Computed values

crystal	space group	system	theory	result	lab value
ZnGaAlO4	Imma	interstitial H	r²SCAN	binding energy of a single interstitial H atom -2.79 eV; relaxation volume Ω$_{rel}$ of an interstitial hydrogen atom 2.8 Å³; change in total magnetization of the cell upon insertion of one H atom 1 μ_B	-
Na$_2$Bi$_2$Ti$_3$O$_{10}$	Pc	-	r²SCAN+rVV10	average volume per atom 12.2 Å³/atom	-
CuIn$_4$SbF$_{20}$(001) surface	P$\bar{1}$	against: GaN	HSE06, as a correction to r²SCAN+rVV10	HSE06 ionization potential 12.45 eV; EA (HSE06) 9.70 eV	-
Ta$_2$CuN	P6$_3$/mmc	-	r²SCAN	rigidity modulus 103 GPa; Young's modulus 268 GPa	-
Ti$_3$Al$_6$Ge	Cmmm	-	GGA-PBEsol	average volume per atom 15.7 Å³/atom	-
Ni$_9$Be$_3$Si$_4$	Pm$\bar{3}$m	-	r²SCAN	Wulff-averaged surface energy 1.85 J m-2; flatness of the Wulff construction 1; elongation of the Wulff shape 1; sphericity of the Wulff shape 0.92; formation energy ΔE$_f$ for a 5 nm crystallite -0.331 eV/atom	-
Mg$_6$SnSe$_8$	Fm$\bar{3}$m	-	r²SCAN+rVV10	E$_f$ -1.26 eV/atom	-
PdBi$_2$	I4/mmm	-	r²SCAN	computed band gap 0.00 eV	band gap 0 eV (a metal, no gap)
ZrIrZn	Cmcm	-	DFT-LDA	crystallographic density D$_x$ 12.04 g cm⁻³; energy above the lowest-energy combination of other phases 112 meV per atom; total DOS at the Fermi energy 0.31 per eV per atom	-
Mg$_3$HgB$_6$O$_{13}$	R3m	-	r²SCAN	B$_0$ 176 GPa	-
GaBH$_4$	F$\bar{4}$3m	-	r²SCAN+rVV10	average volume per atom 10.7 Å³/atom	-
LiScTe$_2$(0001) surface	R$\bar{3}$m	-	r²SCAN	surface energy γ 0.27 J m-2	-
MgScReN$_4$	Pnma	-	r²SCAN	crystallographic density D$_x$ 5.82 g cm⁻³; cohesive energy 5.60 eV/atom	-
NiZn$_2$	P$\bar{6}$2m	-	r²SCAN	net magnetic moment μ 0.00 μB per atom	-
LaCo$_2$B$_2$(105) surface	I4/mmm	no spin	r²SCAN+rVV10	vacuum work function 3.02 eV	-
RbBaScMoO$_6$	F$\bar{4}$3m	-	TASK	computed direct–fundamental bandgap difference (TASK) 0.04 eV	-